[r²SCAN] hexagonal perovskite Ba5Ta4O15 (remark: of the electrons alone, at long wavelengths): refractive index = 2.09, birefringence = 0.107
[PBE+D3] Na2MoO4 [Fd-3m] (remark: of the electrons alone, at long wavelengths): refractive index = 1.71, birefringence = 0.000; vs experimental value: refractive index 1.714
[r2SCANh] rock salt SrSe (remark: of the electrons alone, at long wavelengths): refractive index = 2.13, birefringence = 0.000; vs experimental value: refractive index 2.22 (at 589 nm)
[GGA-PBEsol] cubic F3 Sc1 [Pm-3m], on the r2SCAN structure (remark: on the structure from r²SCAN, of the electrons alone, at long wavelengths): refractive index = 1.50, birefringence = 0.000; vs experimental value: refractive index 1.401 (at 589 nm)
[HSEsol] cubic spinel CdCr2O4 (remark: of the electrons alone, at long wavelengths): refractive index = 2.12, birefringence = 0.000
[HSE] BiCu3O2(SeO3)2Cl [Pmmn], on the r2SCAN structure (remark: on the structure from r²SCAN, of the electrons alone, at long wavelengths): refractive index = 1.98, birefringence = 0.0989
[HSE] chalcocyanite (CuSO4), on the r2SCAN+U structure (remark: on the structure from r²SCAN+U, of the electrons alone, at long wavelengths): refractive index = 1.73, birefringence = 0.0198; vs experimental value: refractive index 1.733 (at 589 nm, 298 K)
[GGA-PBEsol] olivine LiFePO4 (remark: of the electrons alone, at long wavelengths): refractive index = 2.11, birefringence = 0.218; vs experimental value: refractive index 1.695 (triphylite, at 589 nm, middle principal value), size of the birefringence 0.008 (triphylite)
[r2SCAN+rVV10 with independent particles and r2SCAN+rVV10's gap, at long wavelengths] NaI [Fm-3m], on the r2SCAN+rVV10 structure: refractive index = 1.87, birefringence = 0.000; vs experimental value: refractive index 1.85 (emission peak 415 nm)
[GGA-PBEsol] X2-Y2SiO5, on the r2SCAN structure (remark: on the structure from r²SCAN, of the electrons alone, at long wavelengths): refractive index = 1.88, birefringence = 0.0318; vs experimental value: refractive index 1.8 (at 420 nm, at emission peak wavelength)
[HSE06+D3] cochromite (CoCr2O4) (remark: D3 may have made this false; of the electrons alone, at long wavelengths): refractive index = 2.17, birefringence = 0.000
[GGA-PBE] orthorhombic K1 O3 V1 [Pbcm] (remark: of the electrons alone, at long wavelengths): refractive index = 1.78, birefringence = 0.158; vs experimental value: refractive index 1.901 (at 589 nm, greatest principal value), size of the birefringence 0.142
[r2SCANh] double perovskite Ba2MgWO6 [Fm-3m] (remark: of the electrons alone, at long wavelengths): refractive index = 2.02, birefringence = 0.000
[r2SCANh] 3C-SiC [F-43m] (remark: of the electrons alone, at long wavelengths): refractive index = 2.51, birefringence = 0.000; vs experimental value: refractive index 2.65 (cubic, at 589 nm); SiC (α (4H or 6H)): size of the birefringence 0.043 (single crystal, at 589 nm)
[HSE] eulytite-type Bi4Ge3O12 (remark: of the electrons alone, at long wavelengths): refractive index = 1.97, birefringence = 0.000; vs experimental value: refractive index 2.15 (mean index)
[r2SCAN+rVV10 with independent particles and HSE06's gap, at long wavelengths] NaCl-type SrS, on the r2SCAN+rVV10 structure: refractive index = 2.07, birefringence = 0.000; vs experimental value: refractive index 2.107 (at 589 nm, 298 K)
[GGA-PBE] double perovskite Sr2AlNbO6 (remark: of the electrons alone, at long wavelengths): refractive index = 2.14, birefringence = 0.000
[HSE] Ca1 O1, on the r2SCAN structure (remark: on the structure from r²SCAN, of the electrons alone, at long wavelengths): refractive index = 1.83, birefringence = 0.000; vs experimental value: refractive index 1.837 (single crystal, at 589 nm, 298 K)
[GGA-PBEsol] Cd1 Te1 (remark: of the electrons alone, at long wavelengths): refractive index = 3.01, birefringence = 0.000; vs experimental value: refractive index 2.69 (at 5000 nm)
[RPBE] Ca2Ta2O7 [C2] (remark: of the electrons alone, at long wavelengths): refractive index = 2.14, birefringence = 0.0202
[HSE06+D3] orthorhombic GdScO3 (remark: of the electrons alone, at long wavelengths): refractive index = 2.06, birefringence = 0.0494; vs experimental value: GdScO3 (Pnma): refractive index 2.17 (film, ellipsometry at 400 nm)
[HSE] triclinic Ba1 O7 P2 Zn1 [P-1] (remark: of the electrons alone, at long wavelengths): refractive index = 1.65, birefringence = 0.0519
[HSE] weissbergite (TlSbS2) [P-1] (remark: of the electrons alone, at long wavelengths): refractive index = 2.73, birefringence = 0.634
[BLYP] beta-GaS [P63/mmc] (remark: it relaxed far from the starting structure; of the electrons alone, at long wavelengths): refractive index = 1.94, birefringence = 0.739; vs experimental value: refractive index 2.715 (at 633 nm)